Simulation summary

## TiRuCoAl in Pmmm
DFT (PBEsol) results
DOS within ~0.2 eV of EF: 0.166 states/eV per atom
mean Fermi velocity ⟨vF⟩: 3.149 10⁵ m/s
Hill shear modulus: 119.8 GPa
E_VRH: 303.0 GPa
polycrystalline Poisson's ratio ν (Hill average): 0.265
longitudinal acoustic velocity (polycrystalline average): 7.016 km/s

## hafnium oxide (HfO₃) in No. 63
r2SCAN+D3(BJ) results
average electron effective mass: 0.96 mₑ

## Eu-Ag compound EuAg in No. 62
hybrid DFT (HSE06) results
net spin moment: 3.7 Bohr magnetons per atom

## Ta-Nb-Cr-Mo compound TaNb₂Cr₄Mo in No. 47
MACE-MPA-0 (machine-learned potential) results
bulk modulus B0: 238 GPa

## potassium nickel chloride (KNiCl₃) in No. 221, on the lattice of KHgCl3
SevenNet-l3i5 (machine-learned potential) results
longitudinal acoustic velocity (polycrystalline average): 3.427 km/s
vt (polycrystal): 1.802 km/s
Debye temperature ΘD from the average sound velocity: 192.1 K

## Ag₉NTe₃ in No. 221
WC results
polycrystalline Poisson's ratio ν (Hill average): 0.441
longitudinal acoustic velocity (polycrystalline average): 3.311 km/s
vt (polycrystal): 1.077 km/s
Debye temperature ΘD from the average sound velocity: 133.4 K

## Ta₂AuNiCu₂In₂ in No. 115
optPBE-vdW results
DOS within ~0.2 eV of EF: 0.570 states/eV per atom

## AlMo in C2/m
SCAN+rVV10 results
average volume per atom: 15 Å^3/atom

## NaCl-type CdSe, +0.75% uniaxial strain along [001]
hybrid DFT (HSE06) results
remark: doubtful
computed smallest direct gap: 1.737 eV
lab value: unstrained CdSe (P63mc): band gap 1.74 eV (300 K)

## Cu₄In₂Al₂S₆TeSe in No. 1
hybrid DFT (HSE06) results
computed smallest direct gap: 1.839 eV

## Ru3GaC in Pm-3m
hybrid DFT (HSE06) results
computed bandgap: 0.0 eV

## Rb2MoOCl5 in I4mm, +1% biaxial strain in the (110) plane
DFT (PBEsol) results
maximum site-projected spin moment: 0.807 μ_B
ΔE vs. the undeformed cell: 0.222 meV per atom
⟨σ∥⟩ (tension positive): 0.191 GPa

## Cd₇ZnSeTe₇ in No. 160
vdW-DF2 results
remark: doubtful: it includes the strain energy of another functional's geometry
heat of formation: -0.4 eV/atom

## tantalum iridium silicide (TaIrSi) in No. 62
PET-MAD-S 1.6 (machine-learned potential) results
bulk modulus B0: 227 GPa

## sodium silver aluminum fluoride (NaAg₂AlF₆) in No. 225, at 1.5 GPa
DFT (LDA) results
computed bandgap: 2.0 eV

## Co-Pt-Ni compound CoPt₃Ni₃ in No. 44, on the lattice of CoAu3Ni3
HISS results
computed bandgap: 0.0 eV

## Sn₂H₂Cl₄ in No. 14
DFT (LDA) results
remark: doubtful: it relaxed to a cell whose proportions differ from the given one's by over 8%
average electron effective mass: 1.55 mₑ

## gold tin antimonide (Au₂SnSb₂) in No. 166, +3% biaxial strain in the (0001) plane
DFT (r2SCAN) results
length of lattice vector a: 4.269 Å
lattice constant c: 23.25 Å
ρ_calc: 10.26 g cm⁻³
average nearest-neighbor distance: 2.867 Å
d_min(Sb–first shell): 2.870 Å
maximum distance from Sb to its first-shell neighbors: 3.105 Å

## cobalt gallium carbide (Co₅GaC₂) in No. 71
DFT (r2SCAN) results
remark: doubtful: it relaxed to a cell whose proportions differ from the given one's by over 8%
DOS within ~0.4 eV of EF: 0.600 states/eV per atom
maximum site-projected spin moment: 1.774 μ_B

## vanadium platinum telluride (VPtTe₄) in No. 10
HSE06+D3(BJ) results
maximum site-projected spin moment: 1.961 μ_B

## silver aluminum gallium sulfide (Ag₂AlGaS₄) in No. 82
PET-MAD-S 1.6+D3(BJ) (machine-learned potential) results
average volume per atom: 21 Å^3/atom

## Fe-Ni compound FeNi in No. 166
DFT (LDA) results
remark: doubtful: it includes the strain energy of another functional's geometry
relative energy E_rel vs. the CsCl-type polymorph: -115.3 meV per atom

## Mn-Pd-Ni compound MnPdNi₅ in No. 44
PET-OMat-S (machine-learned potential) results
bulk modulus B0: 225 GPa

## Nb2Co4Pt3 in P-3m1
BEEF-vdW results
DOS within ~0.2 eV of EF: 1.184 states/eV per atom
spin polarisation of the electronic states near the Fermi level: -48.59 %
maximum site-projected spin moment: 1.438 μ_B

## InGaMgO4 in R3m
DFT (PBEsol) results
lowest optical-branch frequency at the BZ center (negative for an imaginary mode): 98.00 cm-1
direction-averaged optical dielectric constant: 4.014
zero-frequency electronic refractive index (directional average): 2.003
birefringence (ne − no): -0.054

## PF₃ in No. 40
QSGW results
computed bandgap: 11.3 eV

## Pt6GaGe in I-42m, +0.8% biaxial strain in the (001) plane
DFT (PBEsol) results
DOS within ~0.2 eV of EF: 0.531 states/eV per atom
ΔE vs. the undeformed cell: 1.228 meV per atom
⟨σ∥⟩ (tension positive): 1.785 GPa

## potassium barium iridium oxide (K₂BaIrO₅) in No. 71, +1% biaxial strain in the (001) plane
DFT (r2SCAN) results
length of lattice vector a: 3.885 Å
lattice constant b: 5.968 Å
lattice constant c: 12.52 Å
ρ_calc: 5.582 g cm⁻³
average nearest-neighbor distance: 2.211 Å
d_min(Ir–first shell): 1.942 Å

## W-Co-Zn compound WCo₂Zn in No. 123
PET-OMat-S (machine-learned potential) results
bulk modulus B0: 202 GPa

## thoreaulite (Ta₂SnO₆), at 10 GPa
hybrid DFT (HSE06) results
average volume per atom: 12 Å^3/atom
lab value: Ta2SnO6 (Cc) at ambient pressure: volume 12.85 Å³/atom (diffraction)

## IAtCl₂ in No. 2
rVV10 results
remark: doubtful: the gap is so narrow that the bands may be inverted
average electron effective mass: 0.75 mₑ

## Ca2ScTaO6 in P4/mmm
mBJ results
remark: doubtful
average electron effective mass: 0.55 mₑ